DFT results

PET-OMAD-S (machine-learned potential) predicts that Pt3CuAl4 (space group R3) has an elastic tensor component C44 of 58.49 GPa and a Poisson's ratio from the Hill-averaged bulk and shear moduli of 0.337.
DFT-LDA predicts that the neutral lanthanum vacancy in La2O3 (space group C2/m) (under -2.4% of biaxial strain in the (10-10) plane, 30-atom cell, O-rich) has a ΔEf of 3.61 eV.
DFT (PBE) gives MnFeNi (space group I4mm) (remark: not the ground state) a lattice parameter a of 2.444 angstrom, a c lattice constant of 11.14 angstrom, a crystal density of 8.464 g cm⁻³, an average nearest-neighbour interatomic distance of 2.444 angstrom and a shortest interatomic distance of 2.444 angstrom.
DFT (PBEsol) predicts that the (110) surface plane of chalcopyrite CdGeAs2 (12.6 Å film) has an electron affinity (EA) of 4.41 eV.
In the lab, bulk Ga2O3 (corundum, R-3c) shows a smallest direct gap of 5.32 eV. DFT (PBEsol) gives the (0001) surface of α-Ga2O3 (space group R-3c) (13.4 Å film) a calculated minimum direct band gap of 2.839 eV.
Experiment gives MoTe2 (P63/mmc) an electron affinity of 4.14 eV (film, 5.6 nm, UPS valence edge combined with the Tauc gap). rSCAN predicts that a 2D sheet of 3R-MoTe2 (2 layers) (remark: doubtful) has an electron affinity (EA) of 4.00 eV.
MACE-MPA-0 (machine-learned potential) predicts that GaAlSiO5 (space group Pc) has a volume per atom of 11.6 Å³ per atom.
optB86b-vdW gives copper at the nickel position in LuNi2B2C (space group I4/mmm) (10% Cu) (remark: doubtful: the average over energy may be far from the value at the Fermi level itself, and can even change the other way) a DOS within ~0.4 eV of EF of 0.431 states/eV per atom.